Compound & Symmetry & System & Method & Remark & Result & observed \\
\hline
Hf2MoN3 & Immm & - & DFT-PBEsol & doubtful: it includes the strain energy of another functional's geometry & formation energy per atom -1.64 eV per atom & - \\
Pb3HfZrTiO9 & P3m1 & +2% biaxial strain in the (0001) plane & PBE0 & - & calculated direct band gap 4.712 eV & - \\
cadmium bismuth telluride (CdBi$_2$Te$_4$) & - & two-dimensional crystal & WC & - & ionization potential (IP) 5.27 eV & - \\
BiSb$_3$Te$_6$ & R3m & (0001) biaxial strain, ε = +0.75% & PBE+D3(BJ) & - & calculated bandgap 0.00 eV & unstrained BiSb3Te6 (alloy, R-3m): band gap 0.17 eV (FTIR absorption edge) \\
calcium silver arsenide (CaAgAs) & P-62m & (0001) biaxial strain, ε = +1.6% & PBE+D3(BJ) & - & lowest zone-center optical phonon frequency (negative if imaginary) 74.49 cm⁻¹ & - \\
AgAsNF & R3m & - & PBE+D3(BJ) & - & formation energy per atom -0.16 eV per atom & - \\
GaAlAsSb & P3m1 & - & PET-MAD-S 1.6 (machine-learned potential) & - & atomic volume 25.9 Å³/atom & - \\
barium silicide (Ba$_2$Si) & Fm-3m & (001) biaxial strain, ε = -0.75% & DFT-PBEsol & - & strain energy 0.870 meV/atom; mean in-plane stress (negative in compression) -0.409 GPa & - \\
aluminum gallium nitride (AlGa$_2$N$_3$) & Imm2 & (001) biaxial strain, ε = +1% & DFT-PBEsol & - & static dielectric constant ε$_0$ 9.9 & - \\
Sn$_2$SSe$_3$ & - & two-dimensional crystal & r2SCAN+rVV10 & - & calculated bandgap 1.26 eV & - \\
CoSb$_6$Te$_2$ & P-62m & external pressure of 1 GPa & DFT-PBE & - & calculated bandgap 0.00 eV & - \\
VOBr & - & two-dimensional crystal, under an in-plane biaxial strain of -0.75% & DFT-HSE06 & - & largest local magnetic moment (spin contribution) 1.883 μ_B & - \\